Relaxed structures from a DFT study of interstitial Pd in Si (Fd-3m)

They can include metastable forms and reference structures, such as a clean host or a free molecule. Learned potentials proposed many of the starting structures, and made any amorphous part.

A periodic cell (PdSi54, charge +2), relaxed in r2SCAN with forces of up to 0.13 eV/Å left:
55
Lattice="8.1665 -8.1665 0 8.1665 0 8.1665 0 -8.1665 8.1665" pbc="T T T"
Si 7.482 -6.121 2.052
Si 4.766 -3.406 2.051
Si 2.035 -0.685 2.067
Si 8.846 -10.211 3.407
Si 6.124 -7.487 3.393
Si 3.401 -4.764 3.393
Si 7.482 -8.846 4.765
Si 4.763 -6.125 4.755
Si 10.196 -6.086 4.777
Si 2.043 -3.406 4.767
Si 7.486 -3.401 4.764
Si 4.802 -0.69 4.775
Si 8.834 -12.933 6.1
Si 6.123 -10.223 6.097
Si 11.568 -10.194 6.098
Si 3.402 -7.485 6.101
Si 8.856 -7.486 6.098
Si 6.124 -4.765 6.1
Si 7.485 -11.571 7.475
Si 4.762 -8.853 7.458
Si 10.207 -8.845 7.477
Si 2.038 -6.127 7.462
Si 7.489 -6.124 7.461
Si 12.931 -6.128 7.53
Si 4.764 -3.398 7.458
Si 10.149 -3.341 7.595
Si 7.548 -0.744 7.597
Si 6.13 -12.924 8.829
Si 11.557 -12.918 8.796
Si 8.846 -10.209 8.816
Si 6.135 -7.5 8.795
Si 11.562 -7.494 8.832
Si 8.873 -15.626 8.861
Si 3.429 -10.179 8.861
Si 14.262 -10.237 8.858
Si 8.822 -4.793 8.857
Si 4.765 -6.124 10.127
Si 10.207 -11.567 10.18
Si 7.487 -8.849 10.179
Si 12.926 -8.847 10.219
Si 10.211 -6.13 10.219
Si 7.494 -3.397 10.224
Si 11.575 -15.642 11.518
Si 8.848 -12.914 11.538
Si 14.287 -12.938 11.513
Si 6.14 -10.206 11.537
Si 11.552 -10.212 11.539
Si 8.843 -7.503 11.538
Si 12.896 -11.563 12.936
Si 10.207 -8.848 12.93
Si 7.495 -6.162 12.94
Pd 12.937 -14.292 13.149
Si 8.847 -10.209 14.273
Si 14.399 -15.762 14.367
Si 11.463 -12.827 14.366

A periodic cell (PdSi54, charge +1, net moment 1 μB), relaxed in r2SCAN:
55
Lattice="8.1665 -8.1665 0 8.1665 0 8.1665 0 -8.1665 8.1665" pbc="T T T"
Si 7.472 -6.124 2.042
Si 4.762 -3.406 2.04
Si 2.043 -0.696 2.043
Si 8.859 -10.213 3.405
Si 6.121 -7.474 3.404
Si 3.404 -4.763 3.408
Si 7.525 -8.808 4.741
Si 10.26 -6.074 4.715
Si 4.752 -6.129 4.768
Si 2.038 -3.416 4.768
Si 7.467 -3.405 4.757
Si 4.762 -0.7 4.757
Si 8.845 -12.938 6.134
Si 11.568 -10.214 6.113
Si 6.188 -10.148 6.125
Si 3.397 -7.489 6.134
Si 8.896 -7.438 6.08
Si 6.119 -4.765 6.112
Si 10.241 -8.804 7.449
Si 7.53 -6.092 7.448
Si 7.488 -11.566 7.48
Si 4.767 -8.846 7.48
Si 1.982 -6.184 7.492
Si 12.932 -6.121 7.5
Si 4.75 -3.417 7.465
Si 10.213 -3.403 7.501
Si 7.438 -0.73 7.53
Si 11.53 -12.976 8.736
Si 6.127 -12.92 8.847
Si 3.413 -10.207 8.847
Si 8.843 -10.148 8.767
Si 6.189 -7.493 8.766
Si 8.807 -15.693 8.871
Si 14.241 -10.259 8.895
Si 11.572 -7.468 8.856
Si 8.865 -4.763 8.857
Si 10.084 -11.511 10.179
Si 7.492 -8.842 10.203
Si 12.919 -8.823 10.221
Si 4.821 -6.251 10.175
Si 10.207 -6.127 10.225
Si 7.511 -3.415 10.222
Pd 12.231 -12.27 10.91
Si 11.58 -15.682 11.557
Si 14.411 -12.988 11.599
Si 8.818 -12.919 11.557
Si 6.126 -10.208 11.554
Si 11.515 -10.089 11.604
Si 8.841 -7.493 11.577
Si 12.974 -11.522 13.049
Si 10.147 -8.844 13.01
Si 7.489 -6.185 13.009
Si 14.259 -15.696 14.329
Si 11.583 -12.917 14.316
Si 8.805 -10.242 14.33
